Calculated properties

We ran DFT-PBE on zinc-blende InP (F-43m) and found that its atomic volume is 26.5 Å^3/atom. In the lab, InP (F-43m) shows a volume of 25.41 Å³/atom (diffraction).

When orthorhombic GaIn2N2Sb (Imm2, no. 44) is calculated with PET-OMat-S (machine-learned potential), the atomic volume is 19.5 Å^3/atom.

We ran DFT-PBE on Ga5AlN3Sb3 (P3m1) and found that its atomic volume is 19.8 Å^3/atom.

When Hf2SnSiO8 (Imm2) is calculated with DFT-PBEsol, the atomic volume is 11.2 Å^3/atom.

We ran SevenNet-0 (machine-learned potential) on monoclinic Ti4ZrHfN6 (C2/m, no. 12) (+2.4% uniaxial strain along [001]) and found that its atomic volume is 10.5 Å^3/atom.

When orthorhombic In3Y2N5 (Immm, no. 71) is calculated with PET-MAD-S 1.6 (machine-learned potential), the atomic volume is 13.4 Å^3/atom.

We ran DFT-PBEsol on rhombohedral Ti2CN (R-3m, no. 166) and found that its atomic volume is 9.6 Å^3/atom.

When FeCo3B4 (Pm) is calculated with DFT-PBEsol, the atomic volume is 7.6 Å^3/atom.

We ran DFT (r2SCAN) on rhombohedral ordered Cd0.5Zn0.5S (R3m, no. 160) and found that its atomic volume is 22.4 Å^3/atom.

When monoclinic ordered MoSe1.25Te0.75 (Pm, no. 6) (-1% biaxial strain in the (001) plane) is calculated with r2SCAN+D3(BJ)-ATM, the atomic volume is 22.4 Å^3/atom.

When rhombohedral Zr3HfC3N (R3m, no. 160) (+2.4% biaxial strain in the (0001) plane) is calculated with DFT-PBEsol, the atomic volume is 12.8 Å^3/atom.

We ran DFT-PBE on tetragonal HfGeTi2O8 (P422, no. 89) (at 20 GPa) and found that its atomic volume is 9.3 Å^3/atom.